First-principles data

Crystal, Symmetry, Case, Functional, Remark, Result, lab value
L12 Mn3Sb, Pm-3m, (111) surface, r2SCAN, -, "molecular NH3 adsorption energy (DFT, r2SCAN) -0.55 eV", -
W6Mo, R-3, -, r2SCAN, -, formation energy from the elements 0.00 eV atom⁻¹, -
Mg3Se2S, P-3m1, -, r²SCAN+rVV10, -, shear elastic modulus 51 GPa; tensile modulus 124 GPa, -
Cu4FeSe4, I-42m, -, r2SCAN, -, volume 19.1 Å3/atom, -
Zn3Ga2Ge3N8, P-4, -, r2SCAN, -, theoretical band-gap energy 1.98 eV, -
Ag8Al7MoO16, P-3m1, -, r2SCAN, -, largest atomic magnetic moment 1.55 Bohr magnetons; μ_0M_s 0.00 T; FM stabilisation energy against the most favourable competing order -16 meV per magnetic atom, -
face-centered cubic cobalt, -, N_i, r2SCAN, -, binding energy Eb of one inserted N atom -1.15 eV; excess volume of the cell with one added N atom over the pristine cell 7.5 Å^3; M_tot(host cell + one N atom) − M_tot(host cell) -0.58 Bohr magnetons, -
ordered ZnTe0.25Se0.75, R3m, Ga_Zn, a hydrogen-like model (on r²SCAN+rVV10's band mass), a hydrogen-like estimate, HSE06 donor charge transition level below the conduction band minimum 0.02 eV; ionisation energy of the defect's deepest level with respect to the nearer band edge (HSE06) 0.02 eV, -
(103)-oriented Ir5Pt surface, P4/mmm, -, r2SCAN, -, work function φ 5.58 eV, -
KH2PO4 (potassium dihydrogen phosphate), P-1, -, r²SCAN+rVV10, -, shear elastic modulus 16 GPa; tensile modulus 42 GPa, -
TbGaSn2O7, P21/c, -, r²SCAN+rVV10, -, formation energy from the elements -2.34 eV atom⁻¹, -
CaLaFeTiO6, P21, -, r2SCAN, -, magnetic moment 0.00 Bohr magnetons per atom, -
chalcopyrite silver indium sulfide, -, -, r2SCAN, -, volume 24.6 Å3/atom, volume 24.16 Å³/atom (diffraction)
Ca6Pd5, Immm, (011) surface, the study of adsorption in HSE06+D4 (starting from r²SCAN's structures), -, adsorption energy E_ads of OH calculated using HSE06 with the D4 dispersion correction -1.87 eV; HSE06-D4 Ead of O -1.53 eV; difference in adsorption energies (O minus OH) at the HSE06-D4 level 0.34 eV, -
Tl2PbBi, P4mm, -, PBEsol, -, magnetic moment 0.00 Bohr magnetons per atom, -
Ca2Pd4As3, I-4m2, -, r2SCAN, -, theoretical density 6.83 g cm⁻³; formation energy with respect to competing phases 9 meV/atom; cohesion energy 4.10 eV atom⁻¹; N(EF) 0.37 per eV per atom, -
monoclinic RbTaO3, C2/m, (001) surface, r2SCAN, -, VBM depth below vacuum 4.48 eV, -
(010)-oriented SrCaCu surface, Cmcm, -, r²SCAN+rVV10, -, surface energy per unit area 0.45 J m-2, -
CsMo3Te3, P63/m, (11-20) surface, r²SCAN+rVV10, -, surface energy per unit area 0.33 J m-2, -
Ba2La4CuPtO10, Cmmm, -, r²SCAN+U, -, theoretical band-gap energy 1.71 eV, -
chalcopyrite zinc tin arsenide, I-42d, -, r²SCAN+rVV10, -, magnetic moment 0.00 Bohr magnetons per atom, -
Sn6GeO8, P63mc, -, HSE06, -, theoretical direct band gap 2.64 eV; theoretical band gap in the presence of spin-orbit coupling 2.60 eV, -
RbHfTiN3, Cmcm, -, r2SCAN, -, incompressibility 160 GPa, -
Be15CdSi16As32, I-4, -, r²SCANh, -, volume 19.1 Å3/atom, -